First-principles data

[GGA-PBEsol] PbSn4Se5 [C2/m, monoclinic]: volume = 27 Å³/atom
[r²SCAN] CdGa3 [Cmmm, orthorhombic], +1% [010] uniaxial strain: volume = 19 Å³/atom
[MACE-MPA-0 (machine-learned potential)] NaZnSb [P4/nmm, tetragonal], (001) plane strained biaxially by -1.5%: volume = 25 Å³/atom; vs experiment: unstrained NaZnSb (P4/nmm): volume = 24.61 Å³/atom (diffraction)
[r²SCAN] HgPb4S3Se2 [I4/mmm, tetragonal]: volume = 27 Å³/atom